## AuGaSSe, 2D sheet
DFT-PBE results
mean density of states in a window of roughly ±0.2 eV centred on EF: 0.570 states/eV per atom

## CsAgMgSe₂ (P-4m2)
WC+SOC results
calculated band gap Eg: 0.37 eV

## LiAlS2 (Pmmm)
DFT-PBEsol results
unit cell dimension a: 3.333 Å
length of lattice vector b: 3.813 Å
cell length c: 6.611 Å
mass density: 1.938 g/cm3
mean NN distance: 2.367 Å

## WMo₃Se₃Te₅ (Pm)
r2SCAN+D3(BJ) results
mean density of states in a window of roughly ±0.4 eV centred on EF: 0.253 states/eV per atom

## FeBr₂, 2D sheet, in-plane εxx = εyy = +1%
LDA (VWN) results
mean density of states in a window of roughly ±0.2 eV centred on EF: 0.987 states/eV per atom
spin polarization near the Fermi level: -100 %
largest local spin magnetic moment μ_spin: 3.436 Bohr magnetons

## trigonal Ge₂Sb₂Te₅
DFT (LDA) results
volume per atom: 28.1 A^3/atom

## TaNbN₂ (Imm2), (001) in-plane biaxial strain of +1.6%
DFT-PBEsol results
unit cell dimension a: 2.977 Å
length of lattice vector b: 5.822 Å
cell length c: 5.029 Å
mass density: 11.50 g/cm3
mean NN distance: 2.222 Å
minimum distance from Nb to its nearest neighbors: 2.222 Å

## PbZnSSe (R3m), cell parameters taken from PbSnSSe
DFT-PBEsol results
calculated minimum direct band gap: 0.674 eV

## Pb2TeS5 (C2/c)
DFT-PBE results
conduction-band effective mass: 0.31 m_e

## Sr₂BiTaO₆ (P4/mmm)
MACE-MPA-0 (machine-learned potential) results
remark: without LO-TO splitting
highest Γ-point phonon frequency: 751 cm^-1

## NbWS₂Se₂ (Cm)
PBE+D3(BJ) results
unit cell dimension a: 12.20 Å
length of lattice vector b: 3.297 Å
cell length c: 5.722 Å
mass density: 7.284 g/cm3
mean NN distance: 2.460 Å
interaxial angle β in the conventional cell: 98.96 °

## AlCu (Pm-3m), at p = 2 GPa
AM05 results
volume per atom: 12.7 A^3/atom
expt.: AlCu (C2/m) at ambient pressure: volume = 14.03 Å³/atom (diffraction)

## Hf2ZrTiN4 (R3m), +1.5% uniaxial strain along [11-20]
SevenNet-0 (machine-learned potential) results
strain energy Es: 1.786 meV/atom
uniaxial stress σ (positive in tension): 3.431 GPa

## CdS (P63/mmc)
MACE-MPA-0+D3(BJ) (machine-learned potential) results
volume per atom: 20.1 A^3/atom
expt.: CdS (F-43m): volume = 24.81 Å³/atom (diffraction)

## IrPtSi₄ (P4/mmm), shear strain of +3% between the [100] and [001] directions
DFT-PBE results
mean density of states in a window of roughly ±0.2 eV centred on EF: 0.201 states/eV per atom
strain energy Es: 2.285 meV/atom
tangential stress: 1.612 GPa

## GeSn₅N₈ (Pm)
DFT-PBE results
GH: 35.32 GPa
polycrystalline Young's modulus (Hill): 92.82 GPa
Poisson's ratio from the Hill-averaged bulk and shear moduli: 0.314
theoretical Vickers hardness (Hv, empirical model): 5.334 GPa
longitudinal acoustic velocity (polycrystalline average): 4.785 km s⁻¹
polycrystalline transverse sound velocity: 2.492 km s⁻¹

## LiScTaS4 (P2/m)
SevenNet-l3i5 (machine-learned potential) results
GH: 22.37 GPa
polycrystalline Young's modulus (Hill): 57.10 GPa
Poisson's ratio from the Hill-averaged bulk and shear moduli: 0.276
longitudinal acoustic velocity (polycrystalline average): 4.050 km s⁻¹
polycrystalline transverse sound velocity: 2.252 km s⁻¹
θD from elastic constants: 277.8 K

## matlockite PbFCl, (001) in-plane biaxial strain of -3%
SevenNet-l3i5 (machine-learned potential) results
volume per atom: 20.8 A^3/atom
expt.: unstrained PbFCl (P4/nmm): volume = 20.40 Å³/atom (diffraction)

## GeMn₂O₄ (Fd-3m)
SevenNet-l3i5 (machine-learned potential) results
remark: not the ground state
lowest zone-centre optic mode frequency (negative when imaginary): 87.15 cm^-1

## Sr₂ZnS₃ (Pnma), (001) in-plane biaxial strain of +2.4%
HSE06@PBE results
calculated minimum direct band gap: 3.344 eV

## Au2PdSn3 (R-3c)
SevenNet-0 (machine-learned potential) results
GH: 7.43 GPa
polycrystalline Young's modulus (Hill): 21.54 GPa
C11: 77.56 GPa
C12: 70.89 GPa
C13: 64.41 GPa
C33: 95.14 GPa

## Ta₅NbC₃ (Cm), ε_biax = -3% in the (100) plane, all other strains zero
PET-MAD-S 1.6 (machine-learned potential) results
strain energy Es: 47.98 meV/atom
average in-plane normal stress (+ tensile, − compressive): -19.53 GPa

## w-InN
DFT-PBE results
bulk modulus: 120 GPa
expt.: bulk modulus = 125 GPa (wurtzite, X-ray diffraction)

## B20 CoSi, (001) in-plane biaxial strain of -3%
PW91 results
volume per atom: 10.6 A^3/atom

## cubic SrTiO3 (Pm-3m), +1.5% uniaxial strain along [001]
PET-OMat-S (machine-learned potential) results
volume per atom: 12.4 A^3/atom
expt.: unstrained SrTiO3 (Pm-3m): volume = 11.91 Å³/atom (diffraction)

## CoGa₂O₄ (Fd-3m), uniaxial [110] strain of +1%
DFT-PBE results
volume per atom: 10.8 A^3/atom

## ZrGeSiO₆ (P2)
DFT-r2SCAN results
volume per atom: 18.2 A^3/atom

## W₂MoReS₈ (Cm), (100) in-plane biaxial strain of +1%
PBE+D3(BJ) results
mean density of states in a window of roughly ±0.4 eV centred on EF: 0.238 states/eV per atom
strain energy Es: 2.360 meV/atom
average in-plane normal stress (+ tensile, − compressive): 2.308 GPa

## Ga₆P₃AsSb₂ (Pm)
SevenNet-0 (machine-learned potential) results
remark: without LO-TO splitting
highest Γ-point phonon frequency: 329 cm^-1

## HfPtS₄ (P2/m), (001) in-plane biaxial strain of +0.8%
GLLB-SC results
remark: doubtful: the k-points may have missed a band edge, or a crossing of bands
conduction-band effective mass: 0.46 m_e

## W2Al (P42/mnm), +0.5% biaxial strain in the (110) plane
EAM (force field) results
strain energy Es: 1.083 meV/atom
average in-plane normal stress (+ tensile, − compressive): 2.102 GPa

## Cs2Se (P63/mmc)
PBE+D3 results
C33: 21.31 GPa
C44: 9.70 GPa